{"formula": "rhombohedral InGa2B2As5", "sg": "R3m, rhombohedral", "case": "at 3 GPa", "xc": "PET-OMat-S (machine-learned potential)", "volume [Å³ per atom]": 20}
{"formula": "tetragonal Mn2FeOsSi8", "sg": "I4/mmm, tetragonal", "xc": "PET-OMat-S (machine-learned potential)", "formation energy [eV per atom]": -0.3}
{"formula": "ZrAs", "sg": "R3m", "xc": "HSE03+SOC", "density of states within about 0.2 eV of the Fermi level [states/eV per atom]": 0.197, "mean Fermi velocity [10⁵ m/s]": 3.316}
{"formula": "tetragonal Zr2Pd2Ag2InAl", "sg": "P-4m2, tetragonal", "xc": "DFT (PBEsol)", "formation energy [eV per atom]": -0.5}
{"formula": "cubic ZrAuCuIn", "sg": "F-43m, cubic", "xc": "HSE03", "density of states within about 0.2 eV of the Fermi level [states/eV per atom]": 0.333, "mean Fermi velocity [10⁵ m/s]": 7.076, "shear modulus (Hill average) [GPa]": 39.04, "Young's modulus (Hill average) [GPa]": 106.3, "elastic constant C11 [GPa]": 151.3, "elastic constant C12 [GPa]": 116.5}
{"formula": "trigonal Ce2O2Se (cerium oxyselenide)", "sg": "P-3m1, trigonal", "case": "on the lattice of Ce2O2S", "xc": "LDA+U", "magnetic moment [μB per atom]": 0.4}
{"formula": "Cd2Hg4Se3S3", "sg": "P1", "xc": "HSE06 hybrid DFT", "calculated smallest direct gap [eV]": 0.679}
{"formula": "monoclinic BaBi", "sg": "C2/m, monoclinic", "xc": "DFT (PBEsol)", "mean distance from the Bi site to its first shell of neighbours [Å]": 3.042}
{"formula": "rhombohedral BiInO3 (bismuth indate)", "sg": "R3c, rhombohedral", "xc": "DFT (PBEsol)", "elastic constant C33 [GPa]": 123.2, "elastic constant C44 [GPa]": 39.02, "Poisson's ratio (Hill average)": 0.343, "longitudinal speed of sound in a polycrystal [km/s]": 4.240, "transverse speed of sound in a polycrystal [km/s]": 2.074, "elastic Debye temperature [K]": 285.4}
{"formula": "tetragonal ZnS (zinc(II) sulfide)", "sg": "I4/m, tetragonal", "lab value": "ZnS (F-43m): static permittivity 8.9 (300 K, oscillator fit to infrared reflectivity)", "xc": "r2SCAN meta-GGA", "static dielectric constant": 8}
{"formula": "rhombohedral FeRhF6", "sg": "R-3, rhombohedral", "xc": "BLYP", "electron effective mass [electron masses]": 1.49}
{"formula": "orthorhombic NbAu", "sg": "Cmme, orthorhombic", "xc": "PET-MAD-S 1.6 (machine-learned potential)", "shear modulus (Hill average) [GPa]": 26.96, "Young's modulus (Hill average) [GPa]": 75.93, "Poisson's ratio (Hill average)": 0.408, "longitudinal speed of sound in a polycrystal [km/s]": 3.593, "transverse speed of sound in a polycrystal [km/s]": 1.414, "elastic Debye temperature [K]": 182.6}
{"formula": "monoclinic LaAlSe2", "sg": "Pm, monoclinic", "xc": "HSE06 hybrid DFT", "volume [Å³ per atom]": 25}
{"formula": "rhombohedral KNa2LaI6", "sg": "R3, rhombohedral", "case": "+0.5% biaxial strain in the (0001) plane", "xc": "DFT (PBEsol)", "volume [Å³ per atom]": 42}
{"formula": "tetragonal Co2ZrGe2", "sg": "I4/mmm, tetragonal", "case": "+1.6% biaxial strain in the (110) plane", "xc": "r²SCAN-L", "calculated band gap [eV]": 0.0}
{"formula": "Mg2SnSiAs4", "sg": "I-4", "xc": "r2SCAN meta-GGA", "remark": "without LO-TO splitting", "highest zone-center phonon [cm⁻¹]": 379}